* In6Al2P5As3 [No. 8]: PBEsol (remark: without LO-TO splitting) highest zone-center phonon 402 cm-1
* Ba2GeSe4 [No. 40], -1.6% biaxial strain parallel to (001): PBEsol energy relative to the unstrained cell 2.041 meV/atom, mean in-plane stress, positive in tension -0.664 GPa
* silver tantalum chloride (AgTaCl6) [No. 148], at 1.5 GPa: PBEsol (remark: without LO-TO splitting) highest zone-center phonon 380 cm-1
* CsRb2P [Fm-3m]: PBEsol+D3(BJ) formation energy -0.26 eV/atom
* LiSr2AgO4 [P4/mmm], -1.5% uniaxial strain along [001]: MACE-MPA-0+D3(BJ) (machine-learned potential) (remark: without LO-TO splitting) highest zone-center phonon 548 cm-1
* InAlBP3 [Cm], +2.4% uniaxial strain along [010]: WC calculated band gap 0.47 eV
* CdI2-type NiO2, [11-20], [0001] shear strain component = +4.5%: PBEsol+DMFT largest lasting moment of a d shell in the paramagnet 0.029 μB, largest instantaneous moment of a d shell 1.192 μB
* ZnGa2GeN4 [Pmm2], on the lattice of ZnGa2SnN4: LDA calculated band gap 0.26 eV [experiment: unstrained ZnGa2GeN4 (alloy, P63mc): band gap 3.02 eV]
* Li2RbPSe4 [I-42m]: PET-OMat-S (machine-learned potential) formation energy -0.82 eV/atom
* Y-Al compound YAl [No. 221]: GW (G0W0 from PBEsol) density of states within about 0.2 eV of the Fermi level 0.360 states/eV per atom, mean Fermi velocity 6.224 10⁵ m/s
* Hf-Pd-Pb compound HfPdPb [No. 216]: OFR2 electron effective mass 0.52 m_e
* nisbite (NiSb2): PET-OMAD-S (machine-learned potential) bulk modulus 92 GPa